{"compound": "SrCo2Ga9", "space_group": "P6/mmm", "method": "r2SCAN", "V/N [Å³ per atom]": 17.1}
{"compound": "Zn3Ga2Te2O12", "space_group": "C2", "method": "PBE", "V/N [Å³ per atom]": 12.4}
{"compound": "Eu3Ni4Ga4", "space_group": "I-43m", "measured": "volume = 19.21 Å³/atom (diffraction)", "method": "PBE", "V/N [Å³ per atom]": 19.0}
{"compound": "trigonal KCo2F6", "space_group": "P312", "method": "r2SCAN+U", "V/N [Å³ per atom]": 15.3}
{"compound": "Ruddlesden-Popper Ba3Zr2S7", "space_group": "I4/mmm", "measured": "volume = 26.55 Å³/atom (295 K, diffraction)", "method": "r2SCAN+rVV10", "V/N [Å³ per atom]": 26.6}
{"compound": "orthorhombic Fe3O2F5", "space_group": "C222_1", "method": "r2SCAN+U", "V/N [Å³ per atom]": 11.2}
{"compound": "BaFe2O4", "space_group": "I-4", "measured": "BaFe2O4 (Cmc21): volume = 15.40 Å³/atom (diffraction)", "method": "r2SCAN+U", "V/N [Å³ per atom]": 17.3}
{"compound": "tetragonal TiMnCo4Si2", "space_group": "P4/mmm", "method": "PBE", "V/N [Å³ per atom]": 11.5}
{"compound": "monoclinic Fe2VO4", "space_group": "C2/m", "method": "r2SCAN+U", "V/N [Å³ per atom]": 10.8}
{"compound": "rhombohedral CuVO3", "space_group": "R3c", "method": "r2SCAN", "V/N [Å³ per atom]": 9.9}
{"compound": "monoclinic Ba2TiOF6", "space_group": "Cc", "measured": "volume = 15.49 Å³/atom (diffraction)", "method": "HSE06", "V/N [Å³ per atom]": 15.6}
{"compound": "LiAuSe", "space_group": "Fddd", "method": "r2SCAN+rVV10", "V/N [Å³ per atom]": 21.0}
{"compound": "cubic CdPd3O4", "space_group": "Pm-3n", "measured": "volume = 11.83 Å³/atom (diffraction)", "method": "r2SCAN", "V/N [Å³ per atom]": 11.9}
{"compound": "LuOCl", "space_group": "P4/nmm", "method": "optB86b-vdW", "V/N [Å³ per atom]": 15.9}
{"compound": "monoclinic NaB2F7", "space_group": "Pc", "method": "r2SCAN", "V/N [Å³ per atom]": 13.9}
{"compound": "tetragonal NaAuO", "space_group": "I4/mmm", "method": "r2SCAN", "V/N [Å³ per atom]": 16.9}